Within GGA-PBEsol, ZnLaSbS (R-3m) is found to have a calculated band-gap energy of 0.0 eV. Within HSE06 hybrid DFT, NbTaCs6Se8 (P-43m) (keeping the Cs6TaNbPo8 lattice) is found to have a calculated band-gap energy of 2.9 eV. Al3Ga2InP6 (R3) (keeping the InGa2Al3As6 lattice) was studied in r2SCAN meta-GGA, where its calculated band-gap energy equals 1.6 eV. Within HSE06 hybrid DFT, Ga5Cu2Ag (Cm) is found to have a calculated band-gap energy of 0.0 eV. Within HSE03, Ag2Pt4Se3S3 (P3m1) is found to have a calculated band-gap energy of 0.7 eV. ThSi2-type YSi2 (+1% biaxial strain parallel to (110), zero out-of-plane strain) was studied in MN12-SX, where its calculated band-gap energy equals 0.0 eV. Measurements on unstrained YSi2 (phase not stated) find a band gap of 0 eV (metallic, no gap). C10H5FN2 (P-1) was studied in DD-RSH-CAM, where its calculated band-gap energy equals 4.5 eV. Hg2AuAg3O8 (P-1) (uniaxial [100] strain of +1%) was studied in BEEF-vdW, where its calculated band-gap energy equals 0.8 eV. CoRuZrGe (F-43m) was studied in HSE06 hybrid DFT, where its calculated band-gap energy equals 0.0 eV. AuKCl4 (P21/c) (uniaxial [010] strain of +0.8%) was studied in GGA-PBEsol, where its calculated band-gap energy equals 1.4 eV. Within N12, Ti2CoTe4 (C2/m) is found to have a calculated band-gap energy of 0.0 eV. Within rMS-RPBEl, MgNi5As (P4/mmm) is found to have a calculated band-gap energy of 0.0 eV. Fe2CrSi3 (Cmmm) was studied in HSE06 hybrid DFT, where its calculated band-gap energy equals 0.0 eV. Within HSEsol, MoO2 (Pbcn) is found to have a calculated band-gap energy of 0.0 eV. Al4GaBP6 (Cm) (+3% axial strain along [010] at fixed cross-section) was studied in MS2, where its calculated band-gap energy equals 1.5 eV. Within rev-vdW-DF2, Ge2Sb2Se5 (P-3m1) (P-3m1 order with 43% unlike pairs) is found to have a calculated band-gap energy of 0.0 eV. Ag2CoSc3 (P4/mmm) was studied in PBEsol+SOC, where its calculated band-gap energy equals 0.0 eV. Within GGA-PBEsol, Sc4BaO7 (Pmmn) is found to have a calculated band-gap energy of 4.1 eV. Within GW (G0W0 from HSE06), AlY3La4O12 (P-1) ((100) biaxial strain, ε = -1.2%) is found to have a calculated band-gap energy of 6.8 eV. Au5K7Sb4O16 (P2) (keeping the K7Ag5Sb4O16 lattice) was studied in r2SCAN meta-GGA, where its calculated band-gap energy equals 1.4 eV. Ag6AsPS6 (R3) (under 1 GPa) was studied in vdW-DF2 (remark: doubtful: the k-points may have missed a band edge, or a crossing of bands), where its calculated band-gap energy equals 1.3 eV. GaIn2TeSe2 (Cm) was studied in HSE06+D3, where its calculated band-gap energy equals 1.2 eV. Within CAM-B3LYP, SnLa2I2 (R-3m) is found to have a calculated band-gap energy of 3.5 eV. Within HSE06 hybrid DFT, Cu2GeSe3 (Cc) (applied [100]–[010] shear of +2.4%) is found to have a calculated band-gap energy of 0.5 eV. Measurements on unstrained Cu2GeSe3 (Cc) find a band gap of 0.81 eV (300 K, optical absorption edge).